First-principles data

Calculations on tetragonal Ta5AgIn4 (P4/mmm) (using the Hf5AgIn4 cell parameters) with SOGGA yield a density of states within about 0.2 eV of the Fermi level of 0.602 states/eV per atom.
With SOGGA11-X, we obtain for cubic Cs2NaYbCl6 (Fm-3m) (ε_biax = +1.2% in the (001) plane) (remark: 4f levels left out) a theoretical band gap of 8.30 eV. In experiments on Cs2NaYbCl6 (Fm-3m), the optical gap is 4.12 eV (nanostructure, UV-vis absorption).
With GW (G0W0 from r2SCAN), we obtain for rhombohedral GeI3 (R-3) (ε_biax = +3% in the (10-10) plane) a theoretical smallest direct gap of 4.173 eV.
Calculations on trigonal Sn3Br2I4 (P-3m1) (pressure: 4 GPa) with r2SCAN+rVV10 yield a volume of 33.2 Å³/atom.